Task: estimate the hybrid DFT (HSE06) result for InSiSe3 in P-31m.
Answer: calculated energy band gap 1.64 eV

Task: estimate the hybrid DFT (HSE06) result for Ba6Sn2NH in Fm-3m.
Answer: calculated energy band gap 0.00 eV

Task: estimate the hybrid DFT (HSE06) result for BiAl2S4 in P4/nnc.
Answer: calculated energy band gap 3.36 eV

Q: What does hybrid DFT (HSE06) give for CHOF3 in Cmc2_1?
A: The calculated energy band gap is 10.10 eV.

Q: What does DFT (r2SCAN) give for ErZr2TaRu4 in P4/mmm (remark: 4f levels left out)?
A: The calculated energy band gap is 0.00 eV.

Q: What does hybrid DFT (HSE06) give for Pd2GeP2Se in P-1?
A: The calculated energy band gap is 0.37 eV.

Task: estimate the r²SCAN+rVV10 result for BaHgGeS4 in Ama2.
Answer: calculated energy band gap 2.27 eV

Q: What does hybrid DFT (HSE06) give for TmAgSn in F-43m (remark: 4f levels left out)?
A: The calculated energy band gap is 0.00 eV.

Task: estimate the DFT (r2SCAN) result for ScGaS3 in P6_1.
Answer: calculated energy band gap 2.39 eV

Q: What does DFT (r2SCAN) give for AgCrP2S6 (silver chromium thiophosphate) in P-31c?
A: The calculated energy band gap is 1.25 eV.
As measured, AgCrP2S6 (P2/c) has an optical gap of 1.32 eV (300 K, absorption onset from transmission and reflection).

Q: What does DFT (r2SCAN) give for SbBr3 (antimony tribromide) in R-3c?
A: The calculated energy band gap is 1.04 eV.

Task: estimate the evGW0 result for cubic magnesium nitride.
Answer: calculated energy band gap 3.44 eV
In experiments on it, the band gap is 2.8 eV (anti-bixbyite).

Task: estimate the DD-r²SCANH with spin-orbit coupling result for Al4SbAs3 in Pmn2_1.
Answer: calculated energy band gap 2.14 eV

Q: What does hybrid DFT (HSE06) give for LiGaSi5As6 in P31m?
A: The calculated energy band gap is 1.28 eV.

Q: What does hybrid DFT (HSE06) give for ZrTeSe2 in Pnma?
A: The calculated energy band gap is 0.62 eV.

Q: What does hybrid DFT (HSE06) give for LiBeSb in P6_3mc?
A: The calculated energy band gap is 1.50 eV.

Task: estimate the hybrid DFT (HSE06) result for Na2CS3 (sodium thiocarbonate) in C2/c.
Answer: calculated energy band gap 2.62 eV

Task: estimate the r²SCANh result for CrB4O6N in F-43m.
Answer: calculated energy band gap 4.37 eV

Task: estimate the hybrid DFT (HSE06) result for Li2CaSi4S4 in P-3m1.
Answer: calculated energy band gap 1.56 eV

Q: What does hybrid DFT (HSE06) give for MgCdP4 in Pc?
A: The calculated energy band gap is 2.08 eV.

Task: estimate the r²SCAN+rVV10 result for ZrNi2Al4Si in I4/mmm.
Answer: calculated energy band gap 0.00 eV

Q: What does hybrid DFT (HSE06) give for B9C2N9 in R3m?
A: The calculated energy band gap is 2.63 eV.

Task: estimate the hybrid DFT (HSE06) result for HgAsP in P4_12_12.
Answer: calculated energy band gap 1.08 eV

Q: What does hybrid DFT (HSE06) give for B2AsP in P-42c?
A: The calculated energy band gap is 1.83 eV.